We ran WC on Mg2HfZr3In6 [No. 107] (pressurized to 4.5 GPa) and found that its density of states within about 0.4 eV of the Fermi energy is 0.545 states/eV per atom. We ran DFT (PBEsol) on Sc4Se3S [No. 221] (remark: without LO-TO splitting) and found that its highest phonon wavenumber at q = 0 (without LO–TO splitting) is 265 cm-1. When V3Mn6AlGa2 [No. 71] is calculated with SevenNet-0 (machine-learned potential), the isotropic shear modulus μ (Hill approximation) is 36.98 GPa, the Hill-averaged Young's modulus is 103.1 GPa, the ω_max(Γ) of the simulation cell is 326.0 cm-1, the enthalpy of mixing ΔH_mix from the Fm-3m end members VMn2Ga and VMn2Al is -6.404 meV per atom, the Poisson's ratio (Voigt–Reuss–Hill average) is 0.394 and the polycrystalline longitudinal sound velocity is 5.374 km/s. When Na2LiInBr2Cl4 [No. 1] is calculated with r2SCAN+D4, the average high-frequency dielectric constant is 2.728 and the static refractive index n(0) averaged over directions is 1.651. When CaO2 [No. 71] ((100)-plane biaxial strain: -1.5%) is calculated with HSE06+BSE, the binding energy of the first direct exciton is 2.138 eV. We ran DFT (PBEsol) on LaInCu2O4 [No. 10] and found that its ω_max(Γ) of the simulation cell is 669.6 cm-1. When Ti2Rh2BiAs [P-4m2] is calculated with r2SCAN+D3(BJ) (remark: without LO-TO splitting), the highest phonon wavenumber at q = 0 (without LO–TO splitting) is 292 cm-1. When monoclinic Ga2Se3 is calculated with DFT (PBEsol), the softest optical mode frequency at q = 0 (negative if unstable) is 51.19 cm-1. We ran PET-OMat-S (machine-learned potential) on CsCl-type RhIn [No. 221] ((110)-plane biaxial strain: +0.8%) (remark: without LO-TO splitting) and found that its highest phonon wavenumber at q = 0 (without LO–TO splitting) is 167 cm-1. We ran HSE06 hybrid DFT on stannite-type Cu2CdSnSe4 ((100)-plane biaxial strain: -2.4%) and found that its calculated bandgap is 0.7 eV. In the lab, unstrained Cu2CdSnSe4 (tetragonal, I-42m) shows a band gap of 0.96 eV. When Pd2Al [No. 139] is calculated with DFT (PBEsol) (remark: doubtful), the average electron speed at the Fermi level is 7.662 10⁵ m/s. When rhombohedral NiF3 [No. 167] is calculated with r2SCAN+rVV10, the largest atomic spin magnetic moment is 0.954 Bohr magnetons. We ran HSE06 hybrid DFT on MgCd3Zn2Se6 [No. 1] and found that its calculated bandgap is 2.1 eV. When hexagonal WSi2 ((10-10)-plane biaxial strain: +2%) is calculated with AM05, the mean atomic volume is 14 Å3/atom. Measurements on unstrained WSi2 (I4/mmm) find a volume of 13.48 Å³/atom (diffraction). We ran r2SCAN meta-GGA on Al4N2PAs [No. 160] and found that its mean atomic volume is 15 Å3/atom. We ran HLE17 on CaCuN [No. 131] and found that its CBM effective mass is 0.36 mₑ.